Q: What does PBEsol give for Ra4AsP3H4 in R3m?
A: The computed energy gap is 0.78 eV.

Task: estimate the HSE06 result for Zr3Ti3CoSe2 in P-62m.
Answer: computed energy gap 0.00 eV

Q: What does DD-r2SCANH give for scheelite SrWO4 in I41/a?
A: The computed energy gap is 7.71 eV.

Task: estimate the LDA result for ordered AlP<sub>0.75</sub>As<sub>0.25</sub> in No. 38.
Answer: computed energy gap 1.22 eV

Task: estimate the DSH result for Ba2BiTaO6 in R-3 (at 20 GPa).
Answer: computed energy gap 3.80 eV
Measurements on Ba2BiTaO6 (R-3) find a band gap of 3.2 eV (film, 40 nm, optical absorption).

Q: What does LDA give for Cs1 N2 V1 in No. 227?
A: The computed energy gap is 0.54 eV.

Task: estimate the r2SCAN result for LaTaSe4 in Cmc21.
Answer: computed energy gap 0.30 eV

Task: estimate the HSE06 result for Cl6 Cs1 Na2 Sc1 in No. 146.
Answer: computed energy gap 5.69 eV

Q: What does HSE03 give for Ga4 N1 P2 Sb1 in No. 115?
A: The computed energy gap is 0.23 eV.

Task: estimate the HSE06 result for Cl6 K2 Rb1 Sc1 in No. 148.
Answer: computed energy gap 5.86 eV

Q: What does PBEsol+D3(BJ) give for potassium fluoride (KF) in No. 225?
A: The computed energy gap is 6.39 eV.
When KF (Fm-3m) is measured, the band gap is 10.9 eV (rocksalt, 80 K, direct, Γ15(3/2)-Γ1 interband threshold, optical absorption).

Task: estimate the HSEsol result for Ir1 Nb2 Ru5 in No. 38.
Answer: computed energy gap 0.00 eV

Task: estimate the sX-LDA result for Ag1 Mg1 Pd1 Y1 in No. 216.
Answer: computed energy gap 0.00 eV

Task: estimate the WC result for Al6As5Sb in P3m1 (-3% biaxial strain in the (0001) plane) (remark: doubtful: the gap is so narrow that the bands may be crossed or inverted).
Answer: computed energy gap 0.05 eV

Q: What does HSE06 give for γ-iron disilicide (+3.6% (001) biaxial strain, out-of-plane dimension fixed)?
A: The computed energy gap is 0.00 eV.
Experimentally, unstrained FeSi2 (β, Cmce) has a band gap of 0.85 eV (direct).

Q: What does HSE06 give for O7 Si2 Sr1 Ti1 in No. 63 (+1.5% [001] uniaxial strain, lateral dimensions fixed)?
A: The computed energy gap is 5.79 eV.

Task: estimate the HSE06 result for Mg8 S1 Se1 Te6 in No. 6 (under uniaxial strain of -2% in the [010] direction).
Answer: computed energy gap 3.21 eV

Q: What does r2SCAN give for Li2CdSiSe2STe in Cm?
A: The computed energy gap is 2.06 eV.

Task: estimate the HISS result for Cu2 Sb1 Sn1 in No. 160.
Answer: computed energy gap 0.00 eV

Q: What does r2SCAN0 give for Pb2 S1 Se2 Sn2 Te1 in No. 8 (under uniaxial strain of +0.8% in the [010] direction)?
A: The computed energy gap is 1.41 eV.

Task: estimate the r2SCAN result for YHf2N3 in P-3m1 (+1% uniaxial strain along [0001]).
Answer: computed energy gap 0.00 eV

Q: What does SG4 give for Ga4 Sc1 V2 in No. 139?
A: The computed energy gap is 0.00 eV.

Q: What does DD-RSH-CAM+SOC give for Al2 As1 Ga2 P1 Sb2 in No. 5?
A: The computed energy gap is 1.37 eV.

Task: estimate the HSE06 result for Rb3La3S3Te2Se in Cm (on the lattice of K3La3S3Te2Se).
Answer: computed energy gap 2.64 eV